When ZnHfN2 (P3m1, No. 156) is calculated with DFT (LDA), the average volume per atom is 12 Å³/atom.
When Pd2Cu13 (P-1, No. 2) is calculated with MEAM (force field), the average volume per atom is 12 Å³/atom.
When Na3Ba3Sb2Bi (P-62m, No. 189) (at 3 GPa) is calculated with DFT-r2SCAN, the average volume per atom is 33 Å³/atom.
When Sc2NbAs3 (I4/mmm, No. 139) is calculated with SCAN+rVV10 (remark: doubtful: the cell isn't fully relaxed), the average volume per atom is 19 Å³/atom.
We ran DFT-r2SCAN on Sr4Hf3O10 (I4/mmm, No. 139) (at 5 GPa) and found that its average volume per atom is 14 Å³/atom.
When L12 HfIr3 is calculated with TM, the average volume per atom is 15 Å³/atom. Experimentally, it has a volume of 15.23 Å³/atom (diffraction).
We ran DFT-PBEsol on SnMg2F6 (P-62m, No. 189) and found that its average volume per atom is 14 Å³/atom.
We ran DFT-r2SCAN on Cu8Ge (I4/mmm, No. 139) (at 10 GPa) and found that its average volume per atom is 11 Å³/atom.